| crystal | symmetry | theory | computed band gap [eV] | experimental value |
|---|---|---|---|---|
| LaAgSb2 | Imm2 | r2SCAN+rVV10 | 0.00 | LaAgSb2 (P4/nmm): band gap = 0 eV (a metal, no gap) |